Computed values

HfCo2Ni3 (R3m, rhombohedral), double counting: fixed, kelvin: 600
functional: PBEsol+DMFT at 600 K with a fixed double counting, paramagnetic
DMFT gap in the paramagnetic phase: 0.0 eV
largest persistent on-site moment along one axis in the paramagnetic DMFT solution: 1.5 μ_B
largest equal-time local moment ⟨m_z²⟩^(1/2) from dynamical mean-field theory (DMFT): 1.81 μ_B

Li5SiN3 (C2)
functional: DFT-PBE
volume: 9.2 A^3/atom

CoNbCl6 (R-3, rhombohedral)
functional: r2SCAN+U
remark: the magnetic order is undecided
magnetic moment per atom: 0.00 μ_B/atom

ErScNi4 (F-43m)
functional: DFT-PBE
formation enthalpy: -0.50 eV per atom

HfCuSiAs (P4/nmm)
functional: DFT (r2SCAN)
volume: 15.9 A^3/atom

ZrIrGa2 (Cmcm, orthorhombic)
functional: DFT (r2SCAN)
bulk elastic modulus: 162 GPa

KHgBi (P6_3/mmc, hexagonal)
functional: hybrid DFT (HSE06)
magnetic moment per atom: 0.00 μ_B/atom

MgMn2Fe3O8 (Cm, monoclinic)
functional: r2SCAN+U
volume: 11.0 A^3/atom

molybdenum mononitride (MoN) (P6_3/mmc, hexagonal)
functional: DFT (r2SCAN)
elastic shear modulus: 189.8 GPa
tensile modulus: 486 GPa
observed: MoN (P63mc): shear modulus 190 GPa (ultrasonic sound velocities)

lithium zinc thiophosphate (LiZnPS4) (I-4, tetragonal)
functional: r2SCAN+rVV10
density: 2.63 g/cm³
energy relative to competing phases: -2 meV/atom
energy of cohesion: 3.52 eV per atom

HgFe2S4 (I-42m, tetragonal)
functional: DFT (r2SCAN)
density: 4.73 g/cm³
energy relative to competing phases: 50 meV/atom
energy of cohesion: 3.49 eV per atom

Sr2Bi2Fe4O11 (Amm2, orthorhombic)
functional: DFT (r2SCAN)
density: 6.64 g/cm³
energy relative to competing phases: 12 meV/atom
energy of cohesion: 4.96 eV per atom

beta-silver tetraiodomercurate
functional: HSEsol
calculated energy gap: 2.20 eV
observed: Ag2HgI4 (I-4): band gap 2.45 eV (nanostructure, diffuse reflectance)

MnCr2TiS6 (P-31m, trigonal)
functional: r2SCAN+rVV10
volume: 17.9 A^3/atom

Mn3Fe2Se6 (P-3m1)
functional: DFT (r2SCAN)
magnetic moment per atom: 0.00 μ_B/atom

La3SbSe3 (R3c)
functional: hybrid DFT (HSE06)
calculated smallest direct gap: 1.01 eV